Simulation summary

r²SCAN+rVV10 run on tetragonal Bi₂O₂Se (space group I4/mmm) finished: static dielectric constant ε0 = 237.3 [experiment: static permittivity = 500 (single crystal, in the basal plane, infrared reflectivity fit)]
DFT-PBEsol run on BaHgO2 (space group P21212) finished: static dielectric constant ε0 = 12.3
DFT (r2SCAN) run on orthorhombic Cs₂NaAlP₂ (space group Ibam) finished: static dielectric constant ε0 = 10.3
hybrid DFT (HSE06) run on rhombohedral CaThAs₂ (space group R3̄m) finished: static dielectric constant ε0 = 26.9
DFT (r2SCAN) run on triclinic Na₃NbO₄ (space group P1) finished: static dielectric constant ε0 = 10.2
DFT-PBEsol run on monoclinic AlNbO₄ finished: static dielectric constant ε0 = 12.9 [experiment: static permittivity = 12 (ceramic, microwave frequency)]
DFT (r2SCAN) run on orthorhombic K₂PtS₂ (space group Immm) finished: static dielectric constant ε0 = 8.4
DFT (r2SCAN) run on tetragonal Na₂ZnCl₄ (space group I4̄2m) finished: static dielectric constant ε0 = 6.1
r²SCAN+rVV10 run on Cs2TeSe2 (space group Cmc21) finished: static dielectric constant ε0 = 8.8
r²SCAN+rVV10 run on KBC4N4 (space group I41/a) finished: static dielectric constant ε0 = 3.9
hybrid DFT (HSE06) run on TaOCl2 (space group C2/m) finished: static dielectric constant ε0 = 24.6
hybrid DFT (HSE06) run on tetragonal KClF₂ (space group P4/mmm) finished: static dielectric constant ε0 = 23.4
r²SCAN+rVV10 run on TbB3O6 (space group C2/c) finished: static dielectric constant ε0 = 8.6
r²SCAN+D4 run on monoclinic Hg₂SCN (space group C2/m) finished: static dielectric constant ε0 = 18.6
hybrid DFT (HSE06) run on LiZnP (space group F-43m) finished: static dielectric constant ε0 = 14.1 [experiment: static permittivity = 9.6 (zincblende)]
DFT (r2SCAN) run on monoclinic Rb₄Ta₃SbO₁₂ (space group C2) finished: static dielectric constant ε0 = 12.4
DFT (r2SCAN) run on hexagonal NaCaBO₃ (space group P6₃/m) finished: static dielectric constant ε0 = 8.7
DFT (r2SCAN) run on orthorhombic Sc₂WO₆ (space group P2₁2₁2₁) finished: static dielectric constant ε0 = 28.0
hybrid DFT (HSE06) run on monoclinic KNaTiO₃ (space group C2/c) finished: static dielectric constant ε0 = 10.7
DFT (r2SCAN) run on LiScS2 (space group R-3m) finished: static dielectric constant ε0 = 19.3
r²SCAN+rVV10 run on monoclinic Na₂PdF₄ (space group P2₁/c) finished: static dielectric constant ε0 = 4.3
DFT (r2SCAN) run on orthorhombic ZrSnO₄ (space group Pnc2) finished: static dielectric constant ε0 = 17.5
DFT (r2SCAN) run on tetragonal ThGeSiN₄ (space group I4̄) finished: static dielectric constant ε0 = 19.1
DFT (r2SCAN) run on Ca2PF (space group Pmmn) finished: static dielectric constant ε0 = 13.1
DFT (r2SCAN) run on triclinic Zr(SCN)₂S (space group P1̄) finished: static dielectric constant ε0 = 21.3
DFT (r2SCAN) run on orthorhombic Li₂CdF₄ (space group Cmmm) finished: static dielectric constant ε0 = 6.9
r²SCAN+rVV10 run on monoclinic Ca₃B₂C₄N₄ (space group C2/m) finished: static dielectric constant ε0 = 11.6
hybrid DFT (HSE06) run on β-BiAsO₄ finished: static dielectric constant ε0 = 38.2
DFT (r2SCAN) run on trirutile LiNbWO₆ finished: static dielectric constant ε0 = 236.1
r²SCAN+rVV10 run on monoclinic Na₃LuF₆ (space group Cm) finished: static dielectric constant ε0 = 6.4
hybrid DFT (HSE06) run on rhombohedral CsY(CO₃)₂ (space group R3̄m) finished: static dielectric constant ε0 = 7.1
DFT (r2SCAN) run on monoclinic BaB₂O₄ (space group C2/c) finished: static dielectric constant ε0 = 6.7 [experiment: BaB2O4 (β, R3c): static permittivity = 8.1 (along c, constant stress)]